DFT results

Crystal & Space group & Method & Remark & Volume [Å³/atom] & measured \\
\hline
CdHgSe2 & P4/mmm & HSEsol & - & 22 & - \\
Ti$_3$Co$_2$Ag & P4/mmm & EAM (force field) & doubtful: it relaxed to a cell whose proportions differ from the given one's by over 8% & 15 & - \\
KSiH$_3$ & P2$_1$/m & DFT (r2SCAN) & - & 16 & KSiH3 (Pnma): volume = 16.26 Å³/atom (diffraction) \\
Co$_3$AgC & Pm$\bar{3}$m & DFT (LDA) & - & 10 & - \\